Computed values

| formula | symmetry | system | functional | remark | total magnetic moment per atom [μB/atom] | lab value |
|---|---|---|---|---|---|---|
| wolframite WNiO$_{4}$ | - | -3.6% strain applied along the [001] axis | HSE06 | - | 0.3 | - |
| Fe4Co5Ni | P4/mmm | - | r²SCAN | - | 2.1 | - |
| SrRu2TiO6 | P4/mmm | - | PBEsol | - | 0.1 | - |
| FeTlSiO$_{4}$ | #198 | - | r²SCAN | - | 0.0 | - |
| CuCl$_{2}$ | - | two-dimensional crystal, biaxially strained in plane by +1% | PBEsol | - | 0.0 | - |
| spinel Cr$_{2}$ZnSe$_{4}$ | - | uniaxial ε_[111] = -2.4%, ε$_{⊥}$ = 0 | PBE | - | 0.9 | unstrained Cr2ZnSe4 (spinel, Fd-3m): saturation moment per atom = 0.82 μB (in a saturating field, 5 K, magnetometry) |
| PdFe$_{2}$Ru | #123 | under 6 GPa | PBE | doubtful | 0.0 | - |
| Ni$_{3}$Co$_{2}$Fe$_{5}$ | #123 | +2.25% shear deformation between [001] and [110] | PBEsol | - | 1.7 | - |